Within HSE06, TaK3SeTe3 [R3m, no. 160] is found to have a ΔHf of -0.99 eV per atom.
MnCuCaGe2 [I-4m2, no. 119] was studied in r²SCAN, where its ΔHf equals -0.46 eV per atom.
Within GGA-PBEsol, Cu2KAs2 [I4/mmm, no. 139] is found to have a ΔHf of -0.20 eV per atom.
Ga4Mg4PN3 [I4mm, no. 107] was studied in r²SCAN, where its ΔHf equals -0.43 eV per atom.
Within PET-MAD-S 1.6 (machine-learned potential), Zn3PbSe2STe [Cm, no. 8] is found to have a ΔHf of -0.66 eV per atom.
When InAgTe2 (I-42d) is measured, the formation enthalpy is -115.1 kJ/mol (powder, 298 K, solid-state EMF at 420-489 K). Within r2SCAN+D3(BJ), InAgTe2 [I-42d, no. 122] (remark: doubtful: it includes the strain energy of another functional's geometry) is found to have a ΔHf of -0.34 eV per atom.
Within WC, InLiNa2I4 [I4/mmm, no. 139] is found to have a ΔHf of -1.17 eV per atom.
NbTi2SiC4 [P3m1] was studied in MACE-MPA-0 (machine-learned potential), where its ΔHf equals -0.09 eV per atom.
Within TM, Mg4STe2Se [Pm, no. 6] is found to have a ΔHf of -1.05 eV per atom.
Within HSE06, Al2InNiZn2Ti3 [Amm2, no. 38] is found to have a ΔHf of -0.34 eV per atom.
ZnCuSr2 [R3m, no. 160] was studied in LDA, where its ΔHf equals -0.14 eV per atom.
Within MACE-MPA-0 (machine-learned potential), PtRh2Hf [P4/mmm, no. 123] is found to have a ΔHf of -0.94 eV per atom.